DFT results

Within r2SCAN+D4, NiAs-type barium oxide ((10-10)-plane biaxial strain: -3%) is found to have an E_strain of 16.72 meV per atom and an avg. in-plane stress (+ = tension) of -4.305 GPa. Within PET-MAD-S 1.6 (machine-learned potential), PbCdSe2 in C2/m, No. 12 is found to have a bulk elastic modulus of 54 GPa. Within DFT-PBEsol, TaRhCo2 in P4/mmm is found to have a single-crystal elastic constant C13 of 199.2 GPa, a single-crystal elastic constant C33 of 411.3 GPa, a single-crystal elastic constant C44 of 196.4 GPa, a Poisson's ratio (Hill) of 0.269, an aggregate compressional wave velocity VP of 6.012 km s⁻¹ and a transverse sound velocity vt of the polycrystalline aggregate of 3.382 km s⁻¹. Hf2WSi2Ge in Cmmm, No. 65 was studied in DFT-PBEsol (remark: doubtful: it relaxed to a cell whose proportions differ from the given one's by over 8%), where its volume equals 16.3 Å^3/atom. Within HSEsol, LuCu2GeP in I4mm, No. 107 is found to have a density of states within about 0.2 eV of the Fermi energy of 0.396 states/eV per atom. Rh5Ni in P-3m1, No. 164 was studied in PBEsol+DMFT, where its maximum PM-phase persistent d-shell moment equals 0.285 μB, its largest instantaneous d-electron local moment equals 1.315 μB and its quasiparticle mass renormalization equals 1.405. Within DFT (r2SCAN), bct tin in I4/mmm, No. 139 is found to have a volume of 27.2 Å^3/atom. Measurements on it find a volume of 29.51 Å³/atom (diffraction). Within DFT (r2SCAN), GdMn2Si2 in I4/mmm, No. 139 ((001) plane strained biaxially by +1.6%, remaining dimensions unchanged) is found to have a largest single-site spin moment (m_max) of 6.810 μB. Pb3Ge5Se2Te6 in Cm, No. 8 was studied in hybrid DFT (HSE06), where its computed VBM–CBM gap equals 0.54 eV. Within DFT-PBEsol, ordered Mg0.5Hg0.25Zn0.25S in I-42m, No. 121 (+0.75% shear deformation between [100] and [001]) is found to have a CBM effective mass of 0.19 m0. Within hybrid DFT (HSE06), FeSi-type PtAl (ε_[110] = +1.5%, uniaxial) is found to have a volume of 14.5 Å^3/atom. Fe3Pt2PdNi6 in Pmm2 was studied in TM, where its computed VBM–CBM gap equals 0.00 eV.